Simulation summary

beta-Li₃PO₄; r2SCAN+rVV10; calculated minimum direct energy gap: 6.94 eV [experiment: Li3PO4 (Pnma): optical gap = 8.37 eV (single crystal, 78 K, optical absorption edge at K = 100 cm-1)]
LaIO₄ (space group Pc); HSE06; calculated minimum direct energy gap: 3.40 eV; calculated band-gap energy (incl. SOC): 3.27 eV
NaTl₂ScI₆ (space group Fm-3m); HSE06; calculated minimum direct energy gap: 3.23 eV
Li₃Al₂Nb₃O₁₂ (space group R3); HSE06; calculated minimum direct energy gap: 4.27 eV
Hg₂SnCl₆ (space group P1); r2SCAN+rVV10; calculated minimum direct energy gap: 3.06 eV
TlCaF₃ (space group C2/m); r2SCAN+rVV10; calculated minimum direct energy gap: 4.51 eV
ScGa₂Cl₄F (space group P4/mmm); HSE06; calculated minimum direct energy gap: 3.38 eV
Rb₂MgSiO₄ (space group I-4); HSE06; calculated minimum direct energy gap: 5.63 eV